DFT results

Nb₄N₄S₃O [#1] by MACE-MPA-0 (machine-learned potential) → E_f -0.92 eV/atom
PdIn [#194] by HSE → E_f -0.60 eV/atom [expt.: PdIn (Pm-3m): formation enthalpy = -122.8 kJ/mol (powder, 320 K, liquid-tin solution calorimetry)]
AgAlIn₂ [#38] by HSE (remark: doubtful: it includes the strain energy of another functional's geometry) → E_f 0.06 eV/atom
PdCu [#166] by rMS-RPBEl → E_f -0.09 eV/atom [expt.: PdCu (Pm-3m): formation enthalpy = -0.131 eV/atom]
Sc₄O [#221] by r²SCAN → E_f -1.19 eV/atom
Mg₂ScZn [#99] by PET-OMat-S (machine-learned potential) → E_f -0.15 eV/atom
SnHg₂ZnTe₄ [#25] by GGA-PBEsol → E_f -0.13 eV/atom
In₆P₃NSb₂ [#156] by PET-OMat-S (machine-learned potential) → E_f 0.01 eV/atom